Calculated properties

At the PBEsol level, Ga2SSe2 (Cm) (remark: doubtful: it relaxed to a cell whose proportions differ from the given one's by over 8%) shows a G_Hill of 21.10 GPa, a Young's modulus (Voigt–Reuss–Hill average) of 52.06 GPa, a Poisson's ratio (Hill) of 0.233, an isotropic aggregate V_P of 3.623 km/s, a transverse sound velocity v_t of the polycrystalline aggregate of 2.136 km/s and an elastic Debye temperature θ_D of 245.5 K. According to MACE-MPA-0 (machine-learned potential), C substituting for N (site 2 of 4) in Ga5N4As (R3m) (1 in 16) has an energy of substitution of 2.29 eV. At the optB88-vdW level, trigonal Pt₂Ge (P31m) shows a N(E) within ~0.4 eV of E_F of 0.248 states/eV per atom. At the EAM (force field) level, orthorhombic CuPt₆Co₅(010) (Cmmm) (t_film = 11.4 Å) shows a surface energy of 2.59 J/m2. According to r2SCAN0, substitutional Pb on the Zr site in orthorhombic ZrSnS₃ (Pnma) (site fraction 1/8) (remark: doubtful) has a theoretical max. energy gap near E_F of 1.436 eV and a theoretical gap between the highest occupied and lowest unoccupied levels of 1.436 eV. In the lab, undoped ZrSnS3 (Pnma) shows a band gap of 1.21 eV (powder, optical measurement). According to MACE-MPA-0 (machine-learned potential), orthorhombic Pd₃Pt₄(100) (Immm) (t_film = 4.1 Å) has a surface energy of 1.83 J/m2. According to MS1, a neutral Se vacancy (site 8 of 8) in a sheet of Hf4ZrSe8Te2 (30-atom cell) has a work function of 4.68 eV. At the HSE06 level, rhombohedral niobium gallium carbide (Nb₂GaC) (R3̄m) (remark: doubtful: it includes the strain energy of another functional's geometry) shows an enthalpy of formation of -0.59 eV/atom.